How well do first-principles methods describe HoH3 (P-3c1)?

Density: expt.: 7.4 g/cm³ (hexagonal) | calculated: DFT-r2SCAN 7.53 g/cm³
Bulk modulus: expt.: 87 GPa (compression in silicone oil) | calculated: DFT-r2SCAN 86.7 GPa
Volume: expt.: 9.42 Å³/atom (diffraction) | calculated: DFT-r2SCAN 9.26 Å³/atom